DFT results

Formula  Symmetry  Case  Functional  Remark  Result  observed
CuBeSe2  No. 122  uniaxial strain ∥ [110]: +0.5%  PBEsol+DMFT  -  max. long-lived d moment (PM state) 0.035 μ_B; largest instantaneous d-shell magnetic moment 0.452 μ_B; QP mass enhancement 1.019  -
Rb2ReCl6  No. 225  -  LDA  -  largest single-site spin moment (m_max) 1.673 μ_B  -
Sn3S2Te  No. 71  in the unit cell of Pb3S2Te  LDA  -  computed bandgap energy 0.00 eV  -
InGa4Al2Sb7  R3m  -4.5% biaxial strain in the (0001) plane  r²SCAN  -  computed bandgap energy 0.23 eV  -
MnZn3Pt12  No. 229  -  MACE-MPA-0 (machine-learned potential)  -  formation energy per atom -0.34 eV/atom  -
KPbTa2O6  No. 225  -  r²SCAN  -  cell parameter a 8.051 Å; mass density 8.963 g/cc; average nearest-neighbor distance ⟨d_NN⟩ 2.179 Å; smallest first-neighbour distance of lead 2.846 Å; d_max from Pb to its first coordination shell 2.846 Å  -
Mn2V2O7  No. 15  -  r²SCAN  -  largest single-site spin moment (m_max) 4.105 μ_B  Mn2V2O7 (alpha, triclinic, P-1): ordered moment = 5.19 μB (single crystal, for Mn, 4 K, single-crystal neutron diffraction refinement)
Fe7Al  No. 139  (001)-plane biaxial strain: +3.6%, cell clamped out of plane  MACE-MPA-0 (machine-learned potential)  -  E(ε) − E(0) 34.76 meV/atom; average in-plane normal stress (+ tensile, − compressive) 11.89 GPa  -
CaAl2Te4  No. 97  +2% equibiaxial strain in (110)  LMBJ  -  hole eff. mass (directional harmonic avg.) 0.581 m_0  -
MoTiSSe3  No. 6  -  rev-vdW-DF2  -  DOS near E_F (about ±0.2 eV) 0.585 states/eV per atom  -
CdZrSi2O7  No. 5  -  r²SCAN  -  50th-percentile optical transition energy 10.77 eV  -
C23H11F5Te2S2  No. 2  -  r²SCAN+D3(BJ)  without LO-TO splitting  highest-frequency Γ mode without LO–TO splitting 3252 cm^-1  -
Na2AgTlF6  No. 146  P = 2.5 GPa  PBEsol  -  effective mass of electrons 0.56 m_0  -
HfCr2N  No. 65  -  r²SCAN  -  mass density 10.06 g/cc; average nearest-neighbor distance ⟨d_NN⟩ 2.027 Å; lattice parameter b 7.534 Å; unit cell dimension c 2.979 Å; average nearest-neighbor distance at the 2-coordinate Cr site 1.976 Å  -
In2PAs  No. 166  -  r²SCAN  -  transverse wave speed c_T in a polycrystalline solid 2.467 km s⁻¹; θ_D^el 270.9 K  -
AsCl5  No. 14  in the unit cell of SbCl5  HSE06+D3  -  effective mass of electrons 1.44 m_0  -